Na4PuO4(OH)3·2H2O (P-1, no. 2) by r²SCAN => mean atomic volume 10.9 Å³/atom [measured: volume 11.02 Å³/atom (100 K, diffraction)]
C16H17F3N2O2 (P-1) by r2SCAN+rVV10 => E_f -0.26 eV per atom
Mg2ZrIr (F-43m, no. 216) by r²SCAN => Zr atomic magnetic moment μ(Zr) 0.08 μ_B, Ir atomic magnetic moment μ(Ir) 0.04 μ_B
MnAl2SeS3 (P1) by r2SCAN shifted to the HSE06 gap => refractive index (589 nm, 19° from c) 2.24, index of refraction at 589 nm along a principal axis tilted 31° from a 2.26, index of refraction at 589 nm along a principal axis tilted 33° from b 2.27
CaZr4Pd5 (P4/mmm, no. 123) by r²SCAN => mean atomic volume 19.5 Å³/atom
Pb2Bi2Te5 (P-3m1, no. 164) by r2SCAN+rVV10 => mean Bader basin volume V_Bader of Pb 30.5 Å^3, mean Bader basin volume V_Bader of Bi 27.7 Å^3, mean Bader basin volume V_Bader of Te 40.1 Å^3
ZrTa2NbB4 (Pmm2, no. 25) by r²SCAN => unsigned quadrupole coupling constant (QCC) of Nb 30.0 MHz, position of the highest-frequency peak in the niobium NQR spectrum 4.99 MHz
KNa2AsS4 (I-42m, no. 121) by r2SCAN+rVV10 => mean Bader basin volume V_Bader of K 21.8 Å^3, mean Bader basin volume V_Bader of Na 10.4 Å^3, mean Bader basin volume V_Bader of As 14.1 Å^3, mean Bader basin volume V_Bader of S 36.5 Å^3
CsSrBr2Cl (P4/mbm) by r2SCAN+rVV10 => hole effective mass in the ab plane 4.0 mₑ, effective hole mass along the crystallographic c axis 4.2 mₑ
B2 PdAl (Pm-3m) by r²SCAN => imaginary dielectric function ε2 (interband only) at 3 eV 9.0, imaginary dielectric function ε2 (interband only) at 5 eV 5.1
AlSnS2 (R-3m, no. 166) by r²SCAN => mean atoms-in-molecules (AIM) charge on Al 2.38 e, mean atoms-in-molecules (AIM) charge on Sn 0.52 e, mean atoms-in-molecules (AIM) charge on S -1.45 e
SrMg14CoO16 (Pmmm, no. 47) by r2SCAN+U => electron DOS effective mass 17 mₑ, conduction-band effective DOS at 300 K 1.8e+21 per cm³, energy difference from the first conduction band to the next with the same spin 0.41 eV, effective mass (holes) 6.4 mₑ, hole density-of-states effective mass 12 mₑ, hole effective density of states (Nv) at 300 K 1e+21 per cm³